First-principles data

Compound & Space group & Theory & Result & measured \\
\hline
orthorhombic ErCoSn & No. 62 & DFT (r2SCAN) & Sn 5p PDOS per atom integrated over occupied states 3.2; band center ε_5p − E$_{F}$ of occupied Sn states -2.80 eV & - \\
tetragonal Ag$_{2}$MgSnSe$_{4}$ & No. 121 & r2SCAN+rVV10 & electron mass m* in the basal (ab) plane 0.11 m₀; c-axis electron effective mass 0.15 m₀ & - \\
RbTl2CdF5 & Immm & DFT (r2SCAN) & average volume per atom 19.9 A^3/atom & - \\
monoclinic Fe$_{3}$OF$_{5}$ & No. 12 & r2SCAN+U shifted to the HSE06 gap & refractive index n (λ → ∞) 1.73; high-frequency relative permittivity 3.01; n at 589 nm 1.81; birefringence in the long-wavelength limit 0.128; Δn(589 nm) 0.178; direct optical absorption onset E$_{onset}$ at 1 μm⁻¹ 2.29 eV & - \\
orthorhombic RbBe$_{2}$PH$_{2}$ & No. 63 & DFT (r2SCAN) & mean Bader atomic volume of rubidium 29.0 Å^3; mean Bader atomic volume of beryllium 2.1 Å^3; mean Bader atomic volume of phosphorus 38.4 Å^3; mean Bader atomic volume of hydrogen 12.9 Å^3 & - \\
Pt7Zn12 & Pbam & DFT (r2SCAN) & shear modulus μ 58.4 GPa; Young modulus 156 GPa; transverse contraction ratio 0.34; density 12.8 g cm⁻³; bulk modulus (K) 159 GPa; universal elastic anisotropy index 0.86 & - \\
triclinic Ba$_{9}$Ca$_{3}$La$_{4}$Fe$_{8}$O$_{30}$ & No. 1 & r2SCAN+U & C$_{24}$ 0.1 GPa; C$_{25}$ 0.2 GPa; C$_{26}$ 0.6 GPa; C$_{34}$ 0.2 GPa; C$_{35}$ -1.1 GPa; C$_{36}$ -2.0 GPa & - \\
Cs2Ni3S4 & P63/mmc & r2SCAN+rVV10 & electron mass m* in the basal (ab) plane 1.1 m₀; c-axis electron effective mass 2.1 m₀ & - \\
SrCrCoP2 & I-4m2 & DFT (r2SCAN) & average volume per atom 17.6 A^3/atom & - \\
orthorhombic Rb$_{3}$Tl$_{3}$As$_{2}$ & No. 63 & r2SCAN+rVV10 & interband contribution to ε$_{2}$ at 0.5 eV 8.3; interband contribution to ε$_{2}$ at 0.75 eV 11; interband contribution to ε$_{2}$ at 1 eV 6.9; interband contribution to ε$_{2}$ at 1.25 eV 6.0; interband contribution to ε$_{2}$ at 1.5 eV 6.6; interband contribution to ε$_{2}$ at 2 eV 8.9 & - \\
monoclinic LaBi$_{3}$Fe$_{4}$O$_{12}$ & No. 6 & r2SCAN+U & hole effective mass along b 1.6 m₀; hole eff. mass (3° from [101]) 2.4 m₀; m$_{h}$* along [10−1] 3.7 m₀ & - \\
rhombohedral MgAl$_{2}$TiO$_{6}$ & No. 146 & DFT (r2SCAN) & C$_{15}$ 4.1 GPa & - \\
BaSr2PbF8 & I4/mmm & r2SCAN shifted to the HSE06 gap + SOC & index of refraction at 589 nm for light polarized perpendicular to the c-axis 1.59; refractive index n$_{c}$ at 589 nm 1.60 & - \\
rhombohedral GaSbTe$_{2}$ & No. 166 & r2SCAN+rVV10 & interband contribution to ε$_{2}$ at 3 eV 9.8; interband contribution to ε$_{2}$ at 5 eV 1.7 & - \\
La2Rh2PtSi3 & Amm2 & hybrid DFT (HSE06) & calculated energy gap 0.00 eV & - \\
trigonal W$_{2}$Mo$_{6}$Cr & No. 164 & DFT (r2SCAN) & calculated band gap with SOC 0.00 eV & - \\
monoclinic Ge$_{3}$SbTe$_{6}$ & No. 11 & hybrid DFT (HSE06) & calculated band gap with SOC 0.00 eV & - \\
monoclinic CaPt$_{2}$Al$_{3}$ & No. 12 & DFT (r2SCAN) & CIELAB lightness L* 84; color coordinate a* -2; CIELAB yellow-blue coordinate b* 17; CIELAB chroma C* 17 & - \\
rhombohedral KTl$_{2}$In$_{3}$F$_{12}$ & No. 166 & DFT (r2SCAN) & valence-band hole effective mass within the ab plane 15 m₀; hole effective mass along the c axis 48 m₀ & - \\
orthorhombic Nb$_{3}$VMo$_{8}$ & No. 71 & DFT (r2SCAN) & C$_{11}$ 373 GPa; C$_{12}$ 209 GPa; C$_{13}$ 148 GPa; C$_{22}$ 373 GPa; C$_{23}$ 145 GPa; C$_{33}$ 418 GPa & - \\
tetragonal Ba$_{2}$RhAu$_{3}$Sn$_{4}$ & No. 115 & DFT (r2SCAN) & product of resistivity and electron mean free path along the least favourable axis 47.6 ×10⁻¹⁶ Ω m² & - \\
Zr2Zn2InAl & P-6m2 & DFT (r2SCAN) & shear modulus μ 70.5 GPa; Young modulus 174 GPa; transverse contraction ratio 0.24; density 6.82 g cm⁻³; bulk modulus (K) 110 GPa; universal elastic anisotropy index 0.24 & - \\
ScPt7P2 & I4/mmm & DFT (r2SCAN) & interband contribution to ε$_{2}$ at 0.5 eV 30; interband contribution to ε$_{2}$ at 0.75 eV 22; interband contribution to ε$_{2}$ at 1 eV 23; interband contribution to ε$_{2}$ at 1.25 eV 28; interband contribution to ε$_{2}$ at 1.5 eV 29; interband contribution to ε$_{2}$ at 2 eV 27 & - \\
orthorhombic Cr$_{2}$SeSCl$_{2}$ & No. 25 & r2SCAN + SOC & magnetocrystalline anisotropy constant 0.12 MJ/m³; anisotropy energy E$_{ani}$ 0.048 meV per magnetic atom; magnetization due to electron spin 0.56 T & - \\
orthorhombic Li$_{2}$Pr$_{2}$Ge$_{3}$ & No. 63 & DFT (r2SCAN) & nearest-neighbour Ge–Ge distance 2.49 Å; first-neighbor distance r(Li–Ge) 2.60 Å; first-neighbor distance r(Li–Pr) 3.13 Å; first-neighbor distance r(Pr–Ge) 3.15 Å & - \\
YCmZr2O7 & Imma & DFT (r2SCAN) & E_above_hull 29 meV per atom; E$_{coh}$ per atom 7.28 eV atom⁻¹; density 7.06 g cm⁻³; total magnetic moment 0.00 μB per formula unit; formation enthalpy with spin-orbit coupling -3.711 eV atom⁻¹ & - \\
orthorhombic Zr$_{3}$NiSb$_{7}$ & No. 62 & DFT (r2SCAN) & average volume per atom 22.9 A^3/atom & volume 22.50 Å³/atom (295 K, diffraction) \\
monoclinic CsRbTcO$_{4}$ & No. 11 & DFT (r2SCAN) & Curie-Weiss temperature θ$_{CW}$ -2.0 K & - \\
Heusler Ru$_{2}$FeSn & - & DFT (r2SCAN) & formation energy -0.10 eV atom⁻¹ & - \\
Sr2Pd6GaGe & C2/m & DFT (r2SCAN) & ε′(633 nm) 1.9; imaginary dielectric function ε$_{2}$(633 nm) 17 & - \\
cubic LaAu$_{4}$Sn$_{12}$ & No. 204 & DFT (r2SCAN) & interband contribution to ε$_{2}$ at 0.5 eV 39; interband contribution to ε$_{2}$ at 0.75 eV 50; interband contribution to ε$_{2}$ at 1 eV 47; interband contribution to ε$_{2}$ at 1.25 eV 68; interband contribution to ε$_{2}$ at 1.5 eV 58; interband contribution to ε$_{2}$ at 2 eV 38 & - \\
monoclinic ZnMnCl$_{4}$ & No. 10 & r2SCAN+U+rVV10 & mean Bader atomic volume of zinc 10.3 Å^3; mean Bader atomic volume of manganese 11.1 Å^3; mean Bader atomic volume of chlorine 27.5 Å^3 & - \\